Computed values

Compound & Space group & System & Theory & Atomic volume [Å^3/atom] & experimental value \\
\hline
Cu$_6$GeZn & P-6m2 & +2% [0001] uniaxial strain & PET-OMAD-S (machine-learned potential) & 12.1 & - \\
barium carbonate (BaCO$_3$) & C2/m & - & PBE & 16.7 & BaCO3 (Pnma): volume = 15.19 Å³/atom (diffraction) \\